| Formula | Symmetry | System | Theory | Remark | Result | measured |
|---|---|---|---|---|---|---|
| MgZn2SSeTe | P1 | - | r²SCANh | doubtful: it includes the strain energy of another functional's geometry | energy of mixing from Zn3SSeTe and Mg3SSeTe in the Cm structure 18.90 meV/atom | - |
| Ca3BAsO3 | P6_3/mmc | - | r²SCAN+D4 | - | static dielectric constant 12.6 | - |
| copper germanium sulfide | Imm2 | -0.75% uniaxial strain along [010] | HSE06 hybrid DFT | without LO-TO splitting | highest zone-center phonon 426 cm-1 | - |
| Sr2YAgSe4 | P2/m | at 8 GPa | PET-OMAD-S (machine-learned potential) | - | volume 23.4 Å³/atom | - |
| VMn2 | I4/mmm | - | DFT-LDA | - | calculated band gap 0.00 eV | - |
| cubic Na3Sb | Fm-3m | -0.5% uniaxial strain along [001] | vdW-DF3-opt1 | - | energy relative to the unstrained cell 0.023 meV/atom; uniaxial stress, positive in tension -0.047 GPa | - |
| Ge3Si6C | Cm | -1.5% uniaxial strain along [001] | GFN1-xTB (tight binding) | - | calculated band gap 0.23 eV | - |
| Cu7Ge | Fm-3m | +0.75% shear strain between [110] and [001] | r2SCAN meta-GGA | - | calculated band gap 0.00 eV | - |
| Mn2AlSi | P4/mmm | - | optPBE-vdW | - | density of states within about 0.2 eV of the Fermi level 0.951 states/eV per atom; mean Fermi velocity 2.699 10⁵ m/s; spin polarisation near the Fermi level -78.02 %; largest spin moment on one atom 1.274 μB | - |
| Rh2PtCu3 | Amm2 | +2.25% shear strain between [100] and [010] | DFT (PBEsol) | - | density of states within about 0.2 eV of the Fermi level 1.165 states/eV per atom; energy relative to the unstrained cell 2.122 meV/atom; shear stress 2.392 GPa | - |
| Ta2SiC | P6_3/mmc | - | DFT (PBEsol) | - | bulk modulus 238 GPa | - |
| Ca2Zn3 | Immm | - | r2SCAN meta-GGA | - | volume 22.4 Å³/atom | - |
| C49 titanium disilicide | Cmcm | +2% biaxial strain in the (100) plane, other dimensions held | DFT (PBEsol) | without LO-TO splitting | highest zone-center phonon 441 cm-1 | - |
| titanium monosilicide | P4/mmm | - | r2SCAN meta-GGA | - | density of states within about 0.2 eV of the Fermi level 0.481 states/eV per atom; mean Fermi velocity 5.138 10⁵ m/s; Drude plasma energy (mean over directions) 5.825 eV; Drude plasma energy (in the basal plane) 5.790 eV; Drude plasma energy (along c) 5.894 eV; resistivity times mean free path, ρλ (mean over directions) 9.716 10⁻¹⁶ Ω m² | - |
| IGZO | R3m | +3% shear strain between [0001] and [11-20] | evGW0@PBEsol | - | calculated smallest direct gap 3.166 eV | unstrained InGaZnO4 (R-3m): band gap 3.27 eV (powder, optical gap) |
| cubic indium nitride | - | +2% uniaxial strain along [110], other dimensions held | DFT (PBEsol) | - | energy relative to the unstrained cell 3.828 meV/atom; uniaxial stress, positive in tension 4.358 GPa | - |